Formula; Symmetry; Case; expt.; Method; Remark; Result
fluorite-type Al2Cu; Fm-3m; -; Al2Cu (I4/mcm): Debye temperature = 402 K (single crystal, from elastic constants, pulse-echo-overlap elastic constants at 4.2 K); PET-OMat-S (machine-learned potential); -; "longitudinal speed of sound in a polycrystal 6.109 km/s; transverse speed of sound in a polycrystal 3.228 km/s; elastic Debye temperature 426.2 K"
Hg2Fe2OF6; Fd-3m; -; -; PBE+U; -; lattice constant a 10.72 Å
HfSnO4; #166; at a pressure of 20 GPa; -; HSE06@PBE; -; calculated smallest direct gap 4.818 eV
anatase TiO2; -; uniaxial [001] strain of -2.4%; unstrained TiO2 (I41/amd): volume = 12.01 Å³/atom (diffraction); GFN1-xTB (tight binding); -; volume 10.1 Å³ per atom
B2NP; #156; -; -; r²SCAN; -; volume 8.8 Å³ per atom
K2NiO2; #139; (001)-plane biaxial strain: -2%; unstrained K2NiO2 (I4/mmm): volume = 20.06 Å³/atom (diffraction); PBEsol; -; volume 18.8 Å³ per atom
Ge2Sc2S2Te3; #8; at a pressure of 6 GPa; -; HSE06; -; calculated smallest direct gap 0.777 eV
PtSi; #221; at a pressure of 1.5 GPa; -; r²SCAN; without LO-TO splitting; top optical phonon 90 cm⁻¹
ScGa2AlN4; P-42m; -; -; LDA; doubtful: it includes the strain energy of another functional's geometry; energy of formation -1.18 eV per atom
LaInSeTe; R3m; -; -; HSE06@PBE; -; calculated band gap 0.94 eV
Ti4WC2N3; #160; -; -; PBEsol; -; density of states within about 0.2 eV of the Fermi level 0.403 states/eV per atom
GaAl3As4; #8; strained +4.5% in shear between [001] and [010]; unstrained Ga0.25Al0.75As (alloy, F-43m): band gap = 2.0 eV (300 K, indirect, Schottky barrier photoresponse); LDA; -; calculated band gap 0.86 eV
CaSnHf2O6; #38; -; -; SevenNet-l3i5 (machine-learned potential); -; bulk modulus 111 GPa
TaSi5Ge6; #115; at a pressure of 4 GPa; -; PET-OMat-S (machine-learned potential); -; volume 21.5 Å³ per atom
Ba2TiNbS6; #164; -; -; PBEsol; -; volume 22.2 Å³ per atom
C15b HfNi5; -; at a pressure of 10 GPa; -; PBE; -; "density of states within about 0.2 eV of the Fermi level 1.077 states/eV per atom; spin polarisation near the Fermi level -9.78 %; largest spin moment on one atom 0.127 μB"